Calculated properties

DFT (r2SCAN) run on IrAgCu6 in P4/mmm, No. 123 finished: density of states within about 0.4 eV of the Fermi level = 0.562 states/eV per atom
hybrid DFT (HSE06) run on tetragonal perovskite SnTiO3 in P4mm finished: calculated band gap = 2.23 eV [lab value: SnTiO3 (R-3): band gap = 1.82 eV (powder, diffuse reflectance)]
HISS run on CaV2Ga4 in I4/mmm, No. 139 finished: density of states within about 0.4 eV of the Fermi level = 0.322 states/eV per atom
rVV10 run on V2CS2 in R-3m, No. 166, sulfur-site bismuth, 1 in every 14 substituted finished: density of states within about 0.4 eV of the Fermi level = 0.443 states/eV per atom